{"formula": "orthorhombic GeSi2O6", "sg": "C222, no. 21", "case": "(001) biaxial strain, ε = +1.2%", "xc": "HSE06@PBE", "calculated bandgap energy [eV]": 6.51}
{"formula": "α-quartz SiO2", "sg": "P3221", "xc": "HSE", "calculated bandgap energy [eV]": 7.53, "experimental value": "band gap 8.9 eV (α-quartz)"}
{"formula": "hexagonal ordered Zr0.5Ti0.5N", "sg": "P-6m2, no. 187", "xc": "WC", "calculated bandgap energy [eV]": 0.00}
{"formula": "orthorhombic PbBr2", "sg": "Cmce, no. 64", "case": "(001) biaxial strain, ε = +1%", "xc": "PBE0@PBE", "calculated bandgap energy [eV]": 3.99, "experimental value": "unstrained PbBr2 (Pnma): band gap 4.1 eV (8 K, two-photon excitation spectroscopy)"}
{"formula": "orthorhombic LaTaO4", "sg": "Cmmm, no. 65", "xc": "HSE", "calculated bandgap energy [eV]": 3.88}
{"formula": "orthorhombic GeSi5", "sg": "Imm2, no. 44", "case": "+3% uniaxial deformation along [001]", "xc": "HSE06@PBE", "calculated bandgap energy [eV]": 0.92}
{"formula": "orthorhombic YReOs2Si2", "sg": "Cmmm, no. 65", "case": "under an applied pressure of 3 GPa", "xc": "LDA", "calculated bandgap energy [eV]": 0.00}
{"formula": "rhombohedral ordered Sn0.125Si0.375Ge0.5", "sg": "R3m, no. 160", "case": "(0001) biaxial strain, ε = -0.75%", "xc": "GGA-PBE", "calculated bandgap energy [eV]": 0.00}
{"formula": "trigonal Te", "sg": "P3121, no. 152", "case": "(0001) biaxial strain, ε = -3%", "xc": "mBJ", "calculated bandgap energy [eV]": 0.00, "experimental value": "unstrained Te (P3121): band gap 0.34 eV (300 K)"}
{"formula": "orthorhombic ordered PdGe0.5Si0.5", "sg": "Pmc21, no. 26", "case": "shear strain of +0.75% between the [001] and [010] directions", "xc": "GGA-PBE", "calculated bandgap energy [eV]": 0.00}
{"formula": "tetragonal RuNiAl2", "sg": "P4/mmm, no. 123", "case": "(110) biaxial strain, ε = +2%", "xc": "rSCAN", "calculated bandgap energy [eV]": 0.00}
{"formula": "monoclinic Al2B4N5P", "sg": "Cm, no. 8", "xc": "GGA-PBEsol", "calculated bandgap energy [eV]": 0.00}
{"formula": "trirutile Li2TiF6", "xc": "PBEsol0", "calculated bandgap energy [eV]": 7.44}
{"formula": "NaO", "sg": "P-62m", "xc": "HSE06@PBE", "calculated bandgap energy [eV]": 3.97}
{"formula": "CdHgPBr", "sg": "Pmm2", "case": "at 4 GPa", "xc": "PBE+SOC", "calculated bandgap energy [eV]": 1.24}
{"formula": "tetragonal Pb2NiN2", "sg": "I4/mmm, no. 139", "xc": "GGA-PBEsol", "calculated bandgap energy [eV]": 0.00}